Calculated properties

Compound  Space group  System  expt.  Method  Remark  Calculated band gap [eV]
CaMgAl  P-62m  -  -  HSEsol  -  0.0
ZrSnO4  I41/amd  -  -  r2SCAN meta-GGA  -  3.3
calcite (CaCO3)  -  under 2.5 GPa  -  r2SCAN meta-GGA  -  5.8
SrAuP  Cmcm  -  -  HSE06 hybrid DFT  -  0.0
Mg5S3SeTe  Imm2  -  -  r2SCAN0  -  3.5
rhombohedral Ni3Se2  -  -  -  HSE06 hybrid DFT  -  0.0
NiSi2  Fm-3m  +4.5% shear strain between [110] and [001]  -  HSE06 hybrid DFT  -  0.0
SnHf2SiO8  C2/m  -  -  M05-2X  -  7.3
BiSBr  P-1  -  BiSBr (Pnma): optical gap = 1.96 eV (optical absorption)  HSE06+D3(BJ)  -  2.0
ilmenite-type ZnGeO3  R-3  -  -  r2SCAN meta-GGA  -  3.2
As4Se5  P21/m  -  -  rev-vdW-DF2  -  1.2
Y4ZrTiZn6  C2/m  -  -  HSE06 hybrid DFT  -  0.0
Ba2MnZn2As2O2  I4/mmm  -  -  HSE06 hybrid DFT  -  0.0
Na3Bi2SbTe6  C2/m  -  -  PBE0  -  1.9
Sr2AgAuO4  C2/m  -  -  CAM-B3LYP  -  5.8
In5As2Sb3  Imm2  -  InAs0.4Sb0.6 (alloy, F-43m): optical gap = 0.1 eV (298 K, approximate composition of gap minimum; may be raised by Moss-Burstein shift, optical absorption)  r2SCAN0  -  0.8
Sr2GaNbO6  I4/m  -  band gap = 3.8 eV (powder, diffuse reflectance)  HSE06 hybrid DFT  -  5.0
VTaAl6  P4/mmm  -  -  PBEsol+SOC  -  0.0
W2B  I4/mcm  -  band gap = 0 eV (a metal, no gap)  HSE12s  -  0.0
Ta2C  P-31m  -  Ta2C (hexagonal L'3 type, P63/mmc): band gap = 0 eV (a metal, no gap)  HSE06 hybrid DFT  -  0.0
Ba2PbSnSe3S  Pm  fixed Ba2CaSnSe3S cell  -  HSE06 hybrid DFT  -  1.9
AlNbO4  F-43m  -  -  DSH  -  9.4
TiPt2Se6  P-3m1  under 6 GPa  -  r2SCAN meta-GGA  -  0.0
BaFe2O6  P-31m  -  -  MGGAC  not the ground state  0.7